Calculations on tetragonal Th2AsPTe2 (P-4m2) with DFT (r2SCAN) yield a cell volume per atom of 27 Å3/atom. Calculations on cubic Ag3Pt (Pm-3m) with DFT (PBEsol) yield a cell volume per atom of 16 Å3/atom. Calculations on hexagonal ordered Ge0.75Si0.25 (P-6m2) (+1% uniaxial deformation along [0001]) with Tersoff (force field) yield a cell volume per atom of 22 Å3/atom. Calculations on cubic ordered In0.25Al0.75As (P-43m) (+0.75% uniaxial deformation along [001]) with PET-OMAD-S (machine-learned potential) yield a cell volume per atom of 24 Å3/atom. Calculations on CuO (P42/mmc) (+1.2% uniaxial strain along [001]) with DFT (LDA) yield a cell volume per atom of 11 Å3/atom. Measurements on unstrained CuO (C2/c) find a volume of 10.13 Å³/atom (diffraction). With PET-MAD-S 1.6 (machine-learned potential), we obtain for rock-salt TaC (+2% uniaxial deformation along [111]) a cell volume per atom of 11 Å3/atom. As measured, unstrained TaC (Fm-3m) has a volume of 11.04 Å³/atom (diffraction). Calculations on willemite-II Si3N4 (I-43d) (at 6 GPa) with MACE-MPA-0 (machine-learned potential) yield a cell volume per atom of 10 Å3/atom. In experiments on Si3N4 (P63/m) at ambient pressure, the volume is 10.39 Å³/atom (200 K, diffraction). Calculations on trigonal CdHgZnTe3 (P3m1) with PET-OMat-S+D3(BJ) (machine-learned potential) yield a cell volume per atom of 33 Å3/atom. Calculations on hexagonal MoReTe4 (P-6m2) with rVV10 yield a cell volume per atom of 27 Å3/atom. Calculations on trigonal SnC (P3m1) with DFT (PBEsol) yield a cell volume per atom of 16 Å3/atom. Calculations on BiAlPAs (Pmm2) (at 2 GPa) with DFT (PBEsol) yield a cell volume per atom of 26 Å3/atom. Calculations on MnP-type PdGe (Pnma) with MACE-MPA-0 (machine-learned potential) yield a cell volume per atom of 16 Å3/atom. Measurements on it find a volume of 15.75 Å³/atom (diffraction).